LiBPbO4 [I-4] was studied in SevenNet-l3i5+D3(BJ) (machine-learned potential), where its elastic constant C44 equals 36.51 GPa, its Poisson's ratio (Hill average) equals 0.314, its longitudinal speed of sound in a polycrystal equals 4.370 km/s, its transverse speed of sound in a polycrystal equals 2.276 km/s and its elastic Debye temperature equals 332.9 K.
Within PET-OMat-S (machine-learned potential), Co2PtNi5 [P4/mmm] is found to have an elastic constant C44 of 131.3 GPa.
face-centered cubic Pd was studied in rVV10, where its elastic constant C44 equals 61.21 GPa, its Poisson's ratio (Hill average) equals 0.386, its longitudinal speed of sound in a polycrystal equals 4.381 km/s, its transverse speed of sound in a polycrystal equals 1.891 km/s and its elastic Debye temperature equals 253.7 K. Experimentally, Pd (Fm-3m) has a C44 of 71.6 GPa (fcc), a Poisson's ratio of 0.39 (polycrystal, 295 K), a longitudinal speed of sound of 4540 m/s (fcc, 293 K), a transverse speed of sound of 1900 m/s (fcc) and a Debye temperature of 274 K (compiled low-temperature limit).
Na4CdTl3 [P-4m2] was studied in PET-OMAD-S (machine-learned potential), where its elastic constant C44 equals 19.38 GPa.
Sn3PtS8 [R-3m] was studied in PET-OMAD-S (machine-learned potential), where its elastic constant C44 equals 22.52 GPa.
Within PET-OMat-S (machine-learned potential), CdBe4S4Te [R3m] is found to have an elastic constant C44 of 14.56 GPa, a Poisson's ratio (Hill average) of 0.286, a longitudinal speed of sound in a polycrystal of 5.088 km/s, a transverse speed of sound in a polycrystal of 2.784 km/s and an elastic Debye temperature of 352.6 K.
Within PET-MAD-S 1.6 (machine-learned potential), InAuSb2 [P-4m2] (remark: doubtful: it relaxed to a cell whose proportions differ from the given one's by over 8%) is found to have an elastic constant C44 of 2.86 GPa, a Poisson's ratio (Hill average) of 0.461, a longitudinal speed of sound in a polycrystal of 2.477 km/s, a transverse speed of sound in a polycrystal of 0.665 km/s and an elastic Debye temperature of 71.28 K.
ordered Ca0.5Ba0.5SnO3 [P4/mmm] was studied in MACE-MPA-0 (machine-learned potential), where its elastic constant C44 equals 69.53 GPa, its Poisson's ratio (Hill average) equals 0.262, its longitudinal speed of sound in a polycrystal equals 6.417 km/s, its transverse speed of sound in a polycrystal equals 3.642 km/s and its elastic Debye temperature equals 499.7 K.
Ag2CuAl9 [P4/mmm] was studied in EAM (force field), where its elastic constant C44 equals 37.30 GPa, its Poisson's ratio (Hill average) equals 0.357, its longitudinal speed of sound in a polycrystal equals 5.650 km/s, its transverse speed of sound in a polycrystal equals 2.664 km/s and its elastic Debye temperature equals 351.9 K.
TiMo3C4 [P3m1] was studied in PET-OMat-S (machine-learned potential), where its elastic constant C44 equals 88.82 GPa.
ordered Pb2Sn0.25Si0.25Ge0.5 [I4/mmm] was studied in PET-OMat-S (machine-learned potential), where its elastic constant C44 equals 2.32 GPa.
Within LDA, AuIn2 [Fm-3m] is found to have an elastic constant C44 of 26.04 GPa.
ordered Cd0.4Mg0.6Se0.6Te0.4 [R3m] was studied in MACE-MPA-0 (machine-learned potential), where its elastic constant C44 equals 11.82 GPa, its Poisson's ratio (Hill average) equals 0.342, its longitudinal speed of sound in a polycrystal equals 3.726 km/s, its transverse speed of sound in a polycrystal equals 1.825 km/s and its elastic Debye temperature equals 194.0 K.
TiCu [P3m1] was studied in EAM (force field), where its elastic constant C44 equals 36.16 GPa, its Poisson's ratio (Hill average) equals 0.355, its longitudinal speed of sound in a polycrystal equals 4.882 km/s, its transverse speed of sound in a polycrystal equals 2.317 km/s and its elastic Debye temperature equals 312.8 K. When Cu0.5Ti0.5 (alloy, amorphous) is measured, the Debye temperature is 326 K (calorimetric, melt-spun ribbon, from low-temperature T^3 term, pulse calorimetry). When TiCu (amorphous) is measured, the Poisson's ratio is 0.36 (293 K).
ordered Cd0.5Zn0.5Te [P3m1] was studied in PET-OMat-S (machine-learned potential), where its elastic constant C44 equals 14.53 GPa.
Hg2Cd2S3Se [P3m1] was studied in LDA, where its elastic constant C44 equals 13.95 GPa, its Poisson's ratio (Hill average) equals 0.379, its longitudinal speed of sound in a polycrystal equals 3.581 km/s, its transverse speed of sound in a polycrystal equals 1.580 km/s and its elastic Debye temperature equals 180.7 K.
In2GaSb3 [I-4m2] was studied in PBEsol, where its elastic constant C44 equals 29.01 GPa, its Poisson's ratio (Hill average) equals 0.286, its Vickers hardness (empirical estimate) equals 3.405 GPa, its longitudinal speed of sound in a polycrystal equals 3.650 km/s, its transverse speed of sound in a polycrystal equals 1.998 km/s and its elastic Debye temperature equals 207.7 K.
ordered In0.75Ga0.25As0.5P0.5 [P-4m2] was studied in MACE-MPA-0+D3(BJ) (machine-learned potential), where its elastic constant C44 equals 37.12 GPa, its Poisson's ratio (Hill average) equals 0.326, its Vickers hardness (empirical estimate) equals 3.941 GPa, its longitudinal speed of sound in a polycrystal equals 4.472 km/s, its transverse speed of sound in a polycrystal equals 2.273 km/s and its elastic Debye temperature equals 256.9 K.
ordered GeS0.75Se0.25 [R-3m] was studied in PET-OMAD-S (machine-learned potential), where its elastic constant C44 equals 60.53 GPa.
In2PSb [P3m1] was studied in SevenNet-l3i5 (machine-learned potential), where its elastic constant C44 equals 16.43 GPa, its Poisson's ratio (Hill average) equals 0.311, its Vickers hardness (empirical estimate) equals 2.801 GPa, its longitudinal speed of sound in a polycrystal equals 3.673 km/s, its transverse speed of sound in a polycrystal equals 1.923 km/s and its elastic Debye temperature equals 202.5 K.
Within MACE-MPA-0 (machine-learned potential), HfZrTiN3 [P3m1] is found to have an elastic constant C44 of 148.7 GPa, a Poisson's ratio (Hill average) of 0.277, a longitudinal speed of sound in a polycrystal of 7.045 km/s, a transverse speed of sound in a polycrystal of 3.910 km/s and an elastic Debye temperature of 579.6 K.
B2 MgAg was studied in PBEsol, where its elastic constant C44 equals 55.70 GPa, its Poisson's ratio (Hill average) equals 0.310, its longitudinal speed of sound in a polycrystal equals 4.300 km/s, its transverse speed of sound in a polycrystal equals 2.258 km/s and its elastic Debye temperature equals 288.4 K. Measurements on MgAg (Pm-3m) find a C44 of 49.4 GPa (beta', single crystal, 200 K).
Within PET-OMat-S (machine-learned potential), Ca3SeTe2 [P-6m2] is found to have an elastic constant C44 of 20.85 GPa.
Within EAM (force field), Al2Pb [P-3m1] is found to have an elastic constant C44 of 13.29 GPa, a Poisson's ratio (Hill average) of 0.413, a longitudinal speed of sound in a polycrystal of 3.393 km/s, a transverse speed of sound in a polycrystal of 1.305 km/s and an elastic Debye temperature of 155.6 K.
Within PBEsol, ordered YSc2.5Al0.5N4 [P4/mmm] is found to have an elastic constant C44 of 148.2 GPa, a Poisson's ratio (Hill average) of 0.207, a longitudinal speed of sound in a polycrystal of 9.041 km/s, a transverse speed of sound in a polycrystal of 5.495 km/s and an elastic Debye temperature of 795.8 K.
L12 NbRh3 was studied in PBEsol, where its elastic constant C44 equals 202.7 GPa.
lonsdaleite (C) [P63/mmc] was studied in GFN1-xTB (tight binding), where its elastic constant C44 equals 444.9 GPa.
Within EAM (force field), CoCu5 [P4/mmm] is found to have an elastic constant C44 of 78.87 GPa, a Poisson's ratio (Hill average) of 0.328, a longitudinal speed of sound in a polycrystal of 4.766 km/s, a transverse speed of sound in a polycrystal of 2.413 km/s and an elastic Debye temperature of 354.7 K.
ordered SnCd0.5Zn0.5O2 [P4/mmm] was studied in SevenNet-0 (machine-learned potential), where its elastic constant C44 equals 17.69 GPa.
Within r²SCAN, CuPtSb [F-43m] is found to have an elastic constant C44 of 15.75 GPa, a Poisson's ratio (Hill average) of 0.468, a longitudinal speed of sound in a polycrystal of 3.607 km/s, a transverse speed of sound in a polycrystal of 0.880 km/s and an elastic Debye temperature of 112.5 K.
Within bond-order (force field), ordered CdSe0.5Te0.5 [P3m1] is found to have an elastic constant C44 of 18.58 GPa, a Poisson's ratio (Hill average) of 0.319, a longitudinal speed of sound in a polycrystal of 3.394 km/s, a transverse speed of sound in a polycrystal of 1.751 km/s and an elastic Debye temperature of 186.5 K.
fluorite-type PtAl2 was studied in PBEsol, where its elastic constant C44 equals 46.70 GPa.